Formula & Symmetry & System & Functional & Computed bandgap energy [eV] & expt. \\
\hline
Zn3N2 & I4/mmm & on the lattice of Mn3N2 & HSE06 & 0.00 & Zn3N2 (anti-bixbyite, Ia-3): optical gap = 1.49 eV (direct; sputtered polycrystalline film with about 5 at.% oxygen, Tauc plot) \\
ZnGa$_2$SSe$_3$ & P1 & - & HSE06 & 2.69 & - \\
LaYO3 & R-3 & -1.5% biaxial strain in the (11-20) plane & DD-PBE0 & 6.17 & - \\
CuAlS2 & R3m & - & r2SCAN50 & 5.00 & CuAlS2 (I-42d): band gap = 3.45 eV \\
CsTlCd$_2$Sb$_2$ (cesium thallium cadmium antimonide) & P-3m1 & - & HSE06 & 0.00 & - \\
Ni-Pd-Sn compound Ni$_2$PdSn$_2$ & P3m1 & biaxially strained by +1.5% in the (0001) plane & LDA & 0.00 & - \\
C$_{12}$H$_{14}$Cl$_2$N$_2$O$_8$ & P-1 & under 1.5 GPa & HSE06+D3 & 4.77 & - \\
ordered Ba$_{2.5}$Sr$_{0.5}$Ti$_2$O$_7$ & Amm2 & under 1.5 GPa & Hartree-Fock & 12.26 & - \\
ZnGa$_2$GeN$_4$ & I-42m & - & r²SCAN & 2.06 & ZnGa2GeN4 (alloy, P63mc): band gap = 3.02 eV \\
ScAgZrSe$_4$ (scandium silver zirconium selenide) & Imma & - & HSE06 & 0.97 & - \\
Hg$_2$SiSe$_4$ & I-42m & at the lattice parameters of Hg$_2$SiS$_4$ & HSE06 & 1.87 & - \\
SnMo3S2Se6 & P3m1 & - & vdW-DF-cx & 0.00 & - \\
SiSe2 & P-3m1 & - & B1WC & 1.19 & SiSe2 (phase not stated): band gap = 2.4 eV \\
Mn2Ir2Co2GaSi & P-4m2 & +1.5% biaxial strain in the (001) plane & HSE06 & 0.00 & - \\
ordered Sb$_2$Se$_{0.5}$S$_{0.5}$ & P-3m1 & - & r2SCAN+rVV10 & 0.00 & - \\
ordered Ba$_{0.5}$Sr$_{0.5}$Se$_{0.75}$Te$_{0.25}$ & Pmmm & (001) in-plane biaxial strain of +2%, no out-of-plane cell relaxation & AM05 & 2.29 & - \\